DFT results

At the PBE level, Mo2N3Zr [P6322, no. 182] (+1.2% isotropic strain within the (11-20) plane) shows a density of states within about 0.4 eV of the Fermi energy of 0.403 states/eV per atom. At the PBE level, L10 iron palladium shows a net magnetization of 1.61 μB per atom. When FePd (alloy, Fm-3m) is measured, the saturation moment per atom is 1.685 μB (magnetic induction). At the rSCAN level, CdN2Si [R3m, no. 160] (under 16 GPa) shows a cell volume per atom of 11.2 Å^3/atom. According to mBJ, cubic silver niobate has a CBM effective mass of 0.50 mₑ. At the PBEsol level, tetragonal Ruddlesden-Popper Sr3Hf2O7 [I4/mmm] shows a cell volume per atom of 14.5 Å^3/atom. According to PBE+U, Ba2HfO6Pb [P4/mmm, no. 123] (remark: doubtful) has a harmonic average of the effective mass of holes over crystal directions of 1.242 mₑ. At the rev-vdW-DF2 level, AlAs2B3N2 [Pmm2, no. 25] (under 4 GPa) (remark: doubtful) shows a harmonic average of the effective mass of holes over crystal directions of 0.371 mₑ. At the PBE+U level, Ge3O8RbV [Cm, no. 8] shows an E_form of -2.20 eV atom⁻¹.